First-principles data

| crystal | symmetry | system | method | calculated minimum vertical band gap [eV] | experiment |
|---|---|---|---|---|---|
| Ba2LaNbO6 | C2/m | -2.4% biaxial strain in the (010) plane, other dimensions held | HSE03 | 4.506 | - |
| CaCu$_{2}$ZrS$_{4}$ | Pc, #7 | - | PBEsol | 1.012 | - |
| Zr3Se4S2 | - | sheet | PW91 | 1.249 | - |
| KAlO2 | Fd-3m | - | HSE06@PBE | 4.521 | - |
| SbInS$_{2}$Te | Imm2, #44 | - | HSE06@PBE | 0.632 | - |
| WMo2S4TeSe | - | sheet, -1.5% biaxial strain in its plane | PBE0@PBE | 3.115 | - |
| Al$_{2}$CS | R3m, #160 | +2% uniaxial deformation along [11$\bar{2}$0], cell otherwise fixed | LDA | 1.655 | - |
| W$_{2}$Se$_{3}$Te | Imm2, #44 | biaxially strained by -2.4% in the (010) plane | PBE | 0.875 | - |
| GeSi3 | R3m | - | HSE03 | 1.554 | - |
| β-Si$_{3}$N$_{4}$ | - | - | revTPSS | 4.539 | Si3N4 (c (cubic), Fd-3m): band gap 4.8 eV |
| α-PbO | - | biaxially strained by -1% in the (001) plane | HSE06 | 3.164 | unstrained PbO (P4/nmm): smallest direct gap 2.84 eV (300 K, optical absorption) |
| tetragonal K$_{2}$SnBr$_{6}$ | - | +2.4% biaxial strain in (001), no Poisson relaxation | PBE0@PBE | 3.381 | - |
| SrCa$_{3}$O$_{4}$ | C2/m, #12 | - | PBEsol | 3.646 | - |
| BaSrZr2O6 | P4/mmm | +3.6% shear strain between [100] and [001] | HSE06@PBE | 5.026 | - |
| AgBiF$_{4}$ | Cmmm, #65 | - | RPBE | 1.554 | - |
| SnSi$_{7}$C$_{8}$ | P3m1, #156 | - | GFN1-xTB (tight binding) | 2.482 | - |
| BaCdOS | R3m | on the lattice of BaSrOS | revTPSS | 1.670 | - |
| MgZnSiO$_{4}$ | Imma, #74 | uniaxial strain ε = +2.4% along [010] | HSE06@PBE | 5.017 | - |
| BAlP$_{2}$ | R3m, #160 | - | revTPSS | 1.597 | - |
| In$_{2}$GaAlN$_{4}$ | P3m1, #156 | - | HSE06@PBE | 1.509 | - |
| Sb$_{4}$Se$_{3}$Te$_{3}$ | - | 2D sheet | HSE06 | 1.211 | - |
| monoclinic RbH$_{2}$PO$_{4}$ | P2$_{1}$/c, #14 | - | HSE06@PBE | 6.894 | - |
| Mo$_{2}$S$_{3}$Te | P3m1, #156 | - | PBE+D3(BJ) | 0.980 | - |
| PbNb2O6 | R3 | - | PBE | 2.703 | - |
| CaMg2PBi | P3m1 | +3.6% biaxial strain in the (11-20) plane, other dimensions held | PBE0@PBE | 1.485 | - |
| Sr$_{4}$IBr$_{7}$ | Cm, #8 | lattice fixed to that of Ca$_{4}$IBr$_{7}$ | PBE0 | 6.048 | - |
| BaHf2O6Sr | P4/mmm | +1.5% biaxial strain in the (001) plane | LDA | 3.647 | - |
| GaScN$_{2}$ | P3m1, #156 | lattice fixed to that of GaAlN$_{2}$ | GW (G0W0@PBE) | 4.392 | - |
| ThS$_{2}$ | Pnma, #62 | lattice fixed to that of ThSe$_{2}$ | PBEsol | 1.401 | - |
| SiC | P$\bar{6}$m2, #187 | biaxially strained by +2.4% in the (0001) plane | GFN1-xTB (tight binding) | 2.066 | unstrained SiC (cubic, F-43m): smallest direct gap 6.0 eV (300 K) |
| PbZrO$_{3}$ | P4mm, #99 | lattice fixed to that of PbTiO$_{3}$ | PBE | 2.569 | - |
| Ga$_{2}$TeSe | R3m, #160 | -2.25% biaxial strain in (0001), no Poisson relaxation | HSE06@PBE | 1.232 | GaTe0.5Se0.5 (alloy, monoclinic, C2/m): band gap 1.8 eV (nanostructure, photoluminescence) |